Simulation summary

PBEsol run on hexagonal MoSeTe [P6̄m2, #187], +0.75% biaxial strain parallel to (0001) finished: computed smallest direct gap = 0.991 eV
HSE06 run on Sc₂SeTe₂, isolated sheet, +2% in-plane uniaxial strain perpendicular to the shortest lattice vector finished: ionization energy = 5.77 eV
PBE+D3(BJ) run on trigonal InGa₃Se₃S [P3m1, #156] finished: hole mass (harmonic mean over directions) = 0.201 m_e, shear modulus (Hill average) = 18.62 GPa, Young's modulus (Hill average) = 46.38 GPa, elastic constant C11 = 85.94 GPa, elastic constant C12 = 24.50 GPa
PBEsol run on hexagonal gallium(III) nitride finished: elastic Debye temperature = 619.0 K; vs measured: Debye temperature = 600 K (wurtzite)
PET-OMat-S (machine-learned potential) run on tetragonal Zn₄SnSiO₈ [I4̄, #82], -1.5% biaxial strain parallel to (110) finished: energy relative to the unstrained cell = 3.147 meV/atom, mean in-plane stress, positive in tension = -2.583 GPa
PBE+D3(BJ) run on nevskite (BiSe) [P-3m1] finished: formation energy = -0.33 eV/atom; vs measured: formation enthalpy = -48.1 kJ/mol (298.15 K, direct synthesis calorimetry)
RPBE run on tetragonal Cd₂ZnTe₃ [I4̄m2, #119] finished: computed band gap = 0.69 eV
PET-MAD-S 1.6 (machine-learned potential) run on In4GaP3As2 [R3m], -2.4% biaxial strain in the (0001) plane finished: energy relative to the unstrained cell = 12.37 meV/atom, mean in-plane stress, positive in tension = -3.330 GPa
rigid-ion Morse (force field) run on Ni4TiGeO8 [F-43m] (remark: not the ground state; without LO-TO splitting) finished: highest zone-center phonon frequency = 865 cm-1
PBE run on Co3HgC [Pm-3m] finished: density = 11.34 g/cm³, mean distance to the nearest neighbour = 2.084 Å, lattice constant a = 3.849 Å, mean distance from the Co site to its 2 nearest neighbours = 1.924 Å
PET-OMat-S (machine-learned potential) run on orthorhombic Co₂PtPd₂Ni₃ [Pmm2, #25] finished: volume = 12.7 Å³/atom
PBE run on NiAs-type manganese antimonide, -2% biaxial strain parallel to (0001) finished: volume = 19.8 Å³/atom; vs measured: unstrained MnSb (P63/mmc): volume = 21.26 Å³/atom (diffraction)
optB88-vdW run on GeSiCSn [P3m1], -1% biaxial strain in the (0001) plane finished: computed band gap = 0.00 eV
PBEsol run on L12 LuAl₃ [Pm3̄m, #221], +1% biaxial strain parallel to (001) finished: volume = 18.3 Å³/atom
LDA run on rutile germanium oxide, at 4 gigapascals finished: lattice constant a = 4.356 Å, lattice constant c = 2.864 Å, density = 6.395 g/cm³, mean distance to the nearest neighbour = 1.868 Å, shortest distance from O to its first shell of neighbours = 1.868 Å, longest distance from O to its first shell of neighbours = 1.880 Å; vs measured: GeO2 (rutile structure, P42/mnm) at ambient pressure: density = 6.279 g/cm³ (298 K); GeO2 (tetragonal, P42/mnm) at ambient pressure: a = 4.4, c = 2.9 Å
PBEsol run on TaWTi6C8 [P2/m] finished: lattice constant a = 5.294 Å, lattice constant b = 3.054 Å, lattice constant c = 10.13 Å, density = 7.701 g/cm³, mean distance to the nearest neighbour = 2.153 Å, β of the conventional cell = 100.0 °
PBE run on rhombohedral LaY₄P₅ [R3̄m, #166] finished: formation energy = -1.64 eV/atom
PET-OMAD-S (machine-learned potential) run on Co3NiSi8 [R-3m], -3% uniaxial strain along [1-100] finished: energy relative to the unstrained cell = 8.025 meV/atom, uniaxial stress, positive in tension = -6.624 GPa
PET-OMat-S (machine-learned potential) run on tetragonal MnCoPt₃Ni₃ [P4̄m2, #115], -2.25% biaxial strain parallel to (001) finished: volume = 12.7 Å³/atom
PBE run on rhombohedral WMo₄ [R3̄m, #166] finished: formation energy = 0.39 eV/atom
rigid-ion Morse (force field) run on calcio-olivine (C2S), +2% biaxial strain parallel to (100) finished: volume = 14.1 Å³/atom; vs measured: unstrained Ca2SiO4 (Pnma): volume = 13.72 Å³/atom (diffraction)
LDA run on tetragonal Pb₃S₂Te [I4/mmm, #139], uniaxially strained by -1.5% along [001] finished: energy relative to the unstrained cell = 3.061 meV/atom, uniaxial stress, positive in tension = -2.412 GPa
LDA run on tetragonal CuSn₅O₆ [P4mm, #99], +2.4% biaxial strain parallel to (001) finished: density of states within about 0.4 eV of the Fermi level = 0.166 states/eV per atom, energy relative to the unstrained cell = 11.19 meV/atom, mean in-plane stress, positive in tension = 4.423 GPa
LDA run on monoclinic Sc₂GeSiO₇ [C2/m, #12], C2/m-ordered, unlike-pair fraction 100% (remark: doubtful: it includes the strain energy of another functional's geometry) finished: formation energy = -3.17 eV/atom
HSE06 run on tungsten disulphide, isolated sheet, uniaxially strained by +1% along a shortest lattice vector finished: ionization energy = 6.10 eV
PET-OMat-S (machine-learned potential) run on high-temperature clinoenstatite (magnesium metasilicate) [C2/c, #15], -0.75% biaxial strain parallel to (001) finished: volume = 11.1 Å³/atom; vs measured: unstrained MgSiO3 (Pbca): volume = 10.40 Å³/atom (diffraction)
r2SCAN run on Ba2FeNbO6 [P4/mmm], P4/mmm order with 67% unlike pairs finished: volume = 13.4 Å³/atom
PBEsol run on Cd2SeTe [Amm2] (remark: doubtful: it includes the strain energy of another functional's geometry) finished: formation energy = -0.31 eV/atom
PBEsol run on tetragonal NbTeF₂ [P4/mmm, #123], +2.4% biaxial strain parallel to (001) finished: strain normal to the (001) plane = -0.369 %
r2SCAN+D3(BJ) run on Ag2ZnHgAs2S6 [P1] (remark: doubtful: it includes the strain energy of another functional's geometry) finished: formation energy = -0.34 eV/atom
rSCAN run on hexagonal CoPd [P6̄m2, #187] finished: computed band gap = 0.00 eV; vs measured: Pd0.5Co0.5 (alloy): band gap = 0 eV (metallic, no gap)
r2SCAN run on rhombohedral TlBi [R3̄m, #166] (remark: doubtful) finished: mean Fermi velocity = 10.41 10⁵ m/s